Calculated properties

Mg4La4Zn3CdIn4 [P-43m] by DFT (r2SCAN) → length of lattice vector a 7.366 Å, crystallographic density D_x 5.904 g cm⁻³, average nearest-neighbor distance 3.166 Å
Nb4GaS8 [F-43m], at 8 GPa by hybrid DFT (HSE06) → computed bandgap energy 0.00 eV; vs experimental value: Nb4GaS8 (cubic lacunar spinel, F-43m) at ambient pressure: band gap = 0.13 eV (single crystal, 300 K, infrared reflectivity)
V2Au [C2/m] by DFT (r2SCAN) → shortest V–neighbor distance in the first coordination shell 2.466 Å, longest V–neighbour distance in the first coordination sphere 3.177 Å
V2PdAg [P4/mmm] by hybrid DFT (HSE06) (remark: without LO-TO splitting) → maximum zone-center phonon frequency (no LO-TO splitting) 242 cm⁻¹
ZrVS4 [P-3m1] by MS-B86bl → total magnetic moment per atom 0.17 μB/atom
MnPtCoGe [F-43m] by hybrid DFT (HSE06) (remark: without LO-TO splitting) → maximum zone-center phonon frequency (no LO-TO splitting) 238 cm⁻¹
Ti2Se3Te [P-6m2], -2.4% uniaxial strain along [0001] by rev-vdW-DF2 (remark: doubtful) → energy difference ΔE with respect to the unstrained lattice 2.001 meV per atom
L12 Fe3Al [Pm-3m] by DFT (r2SCAN) (remark: doubtful) → average v_F 3.449 10⁵ m/s
FeCu3C6N6 [P-31m], -0.5% biaxial strain in the (11-20) plane by DFT (PBEsol) → density of states N(E) averaged over approximately E_F ± 0.4 eV 0.488 states/eV per atom, spin polarisation of the electronic states near the Fermi level -33.96 %, maximum spin magnetic moment on a single atom 0.510 Bohr magnetons
kesterite Cu2ZnSiS4 [I-4], on the lattice of Cu2ZnGeS4 by DFT (r2SCAN) → average electron effective mass 0.23 m_e
C16H10ZnN4O2 [P-1], at 1 GPa by r2SCAN+D3(BJ) (remark: doubtful) → average electron effective mass 7.03 m_e
TlGeS3 [P-31m] by r2SCAN+D3(BJ) → enthalpy of formation -0.32 eV/atom
Mn2MoN [R3m], -1% biaxial strain in the (11-20) plane by hybrid DFT (HSE06) → density of states N(E) averaged over approximately E_F ± 0.2 eV 0.415 states/eV per atom, spin polarisation of the electronic states near the Fermi level 0.95 %, maximum spin magnetic moment on a single atom 2.959 Bohr magnetons
Sr3Nb2O8 [R-3m] by hybrid DFT (HSE06) → computed smallest direct gap 5.889 eV
SrSnOSe2 [P2_12_12_1] by DFT (r2SCAN) → V/N 27.3 Å^3/atom
C40 WAl2, at 2 GPa by LAK → V/N 15.3 Å^3/atom
TaNb3B4 [Pm-3m], +1.6% uniaxial strain along [110], other dimensions held by hybrid DFT (HSE06) → density of states N(E) averaged over approximately E_F ± 0.2 eV 0.140 states/eV per atom, energy difference ΔE with respect to the unstrained lattice 4.321 meV per atom, uniaxial stress (tension positive) 7.115 GPa
In4Ga2P5As [P3m1] by PET-MAD-S 1.6 (machine-learned potential) (remark: without LO-TO splitting) → maximum zone-center phonon frequency (no LO-TO splitting) 368 cm⁻¹
Cu12InSn2 [I4/m] by PET-OMAD-S (machine-learned potential) → compression modulus 119 GPa
lithium carbodiimide [I4/mmm] by MACE-MPA-0 (machine-learned potential) → V/N 11.6 Å^3/atom; vs experimental value: volume = 11.78 Å³/atom (diffraction)
Ba4SrTe5 [R-3m] by DFT (r2SCAN) → length of lattice vector a 4.943 Å, unit-cell parameter c 60.59 Å, crystallographic density D_x 4.954 g cm⁻³, average nearest-neighbor distance 3.485 Å
Ru4CoNi3 [Imm2], at 10 GPa by DFT (r2SCAN) → V/N 11.8 Å^3/atom
CsRbPtCl4Br2 [I-4m2] by DFT (r2SCAN) (remark: doubtful) → reciprocal of the direction-averaged inverse hole effective mass 1.558 m_e
ZrSnPtS6 [P3m1] by MVS → average electron effective mass 0.67 m_e